Simulation summary

Within PET-OMAD-S (machine-learned potential), ZrGeO4 [P4/nbm] (-1% biaxial strain in the (001) plane) is found to have a volume of 10.1 Å3/atom. Measurements on unstrained ZrGeO4 (I41/a) find a volume of 10.41 Å³/atom (diffraction).

Rh13Cr3 [Amm2] was studied in DFT-PBEsol, where its formation energy from the elements equals -0.05 eV/atom.

Cd2Mg2CsAs3 [Pmmm] was studied in WC, where its directionally averaged hole effective mass (harmonic mean) equals 0.193 mₑ and its energy difference ΔE with respect to the P-4m2 phase equals 0.30 meV per atom.

Within DFT-PBEsol, PbInScI6 [P312] is found to have a volume of 41.7 Å3/atom.

C4H3N3 [Pc] (+3% uniaxial strain along [001]) was studied in rVV10, where its volume equals 10.5 Å3/atom. Experimentally, unstrained C4H3N3 (Pc) has a volume of 10.74 Å³/atom (158 K, diffraction).

A15 AuZr3 [Pm-3n] was studied in DFT-PBEsol, where its D(E) averaged from about 0.2 eV below to about 0.2 eV above EF equals 1.066 states/eV per atom.

Within SG4, Nb5W4 [P-3m1] is found to have a volume of 16.6 Å3/atom.

Within DFT-PBEsol, Hf3GeN2 [P63/mmc] is found to have a calculated band gap Eg of 0.00 eV.

Within r2SCAN+rVV10, Pb3CdS2Se2 [R3m] (-2.25% biaxial strain in the (11-20) plane) is found to have a directionally averaged hole effective mass (harmonic mean) of 0.315 mₑ.

Mn2VGe [P4/mmm] was studied in DFT (LDA), where its calculated band gap Eg equals 0.00 eV.

Within MACE-MPA-0 (machine-learned potential), HgCdSSe [P3m1] (ε_biax = -2.4% in the (0001) plane) is found to have a volume of 27.8 Å3/atom.

BiNO2F6 [Cmmm] was studied in r2SCAN+D3(BJ), where its formation energy from the elements equals -1.43 eV/atom.